First-principles data

In experiments on YAs (Fm-3m), the volume is 24.21 Å³/atom (diffraction). Within GGA-PBEsol, NaCl-type YAs is found to have a volume of 23.7 Å³ per atom.

Ag2RuBr6 in R-3 was studied in rVV10 (remark: without LO-TO splitting), where its highest-frequency Γ mode without LO–TO splitting equals 210 1/cm.

Within MS1, TiAs in P4/nmm is found to have a density of states within about 0.2 eV of the Fermi energy of 0.668 states/eV per atom and an avg. Fermi velocity v_F of 3.843 10⁵ m/s.

Sr3Mg2Cu2As4 in P-3m1 was studied in r²SCAN, where its frequency of the lowest Γ-point optical mode (negative values denote imaginary frequencies) equals 55.72 1/cm, its Tr(κ_L)/3 at 300 K equals 4.308 W/m·K, its in-plane (⊥ c) lattice thermal conductivity at 300 K equals 4.730 W/m·K, its κ_L along the c axis at 300 K equals 3.464 W/m·K and its average lattice thermal conductivity of the isotopically pure crystal at 300 K equals 4.362 W/m·K.